DFT results

Calculations on Pb7ZnTe8 [Pmmm] with r2SCAN yield a mean electron effective mass of 0.20 m_e.
With r²SCAN+rVV10, we obtain for Zr3SSeTe4 [#156] (-2% biaxial strain in the (0001) plane) (remark: without LO-TO splitting) a highest zone-center phonon frequency of 294 cm-1.
With PBEsol, we obtain for Cd3HgZn2Se6 [Cm] a transverse speed of sound in a polycrystal of 1.723 km/s and an elastic Debye temperature of 194.1 K.
With HISS+SOC, we obtain for In6P2AsSb3 [#156] (remark: doubtful: the gap is so narrow that the bands may be crossed or inverted) a computed smallest direct gap of 0.016 eV.
Calculations on ordered Hf0.5Zr0.5S2 [#164] (+1.5% biaxial strain in the (0001) plane) with B3PW91 yield a computed band gap of 2.1 eV.
Calculations on cubic antiperovskite PbSr3O with r²SCAN0 (remark: doubtful: the cell isn't fully relaxed) yield a volume of 27 Å³/atom. In experiments on it, the volume is 27.32 Å³/atom (diffraction).
Calculations on K2Ca2BiAs [P4mm] with r2SCAN yield a mean electronic relative permittivity of 5.724 and a long-wavelength refractive index (mean over directions) of 2.393.
Calculations on strontium zinc oxide [#62] (at 8 GPa) with DD-r²SCANH yield a computed band gap of 5.2 eV. Experimentally, SrZnO2 (Pnma) has a band gap of 3.95 eV (nanostructure, optical absorption edge).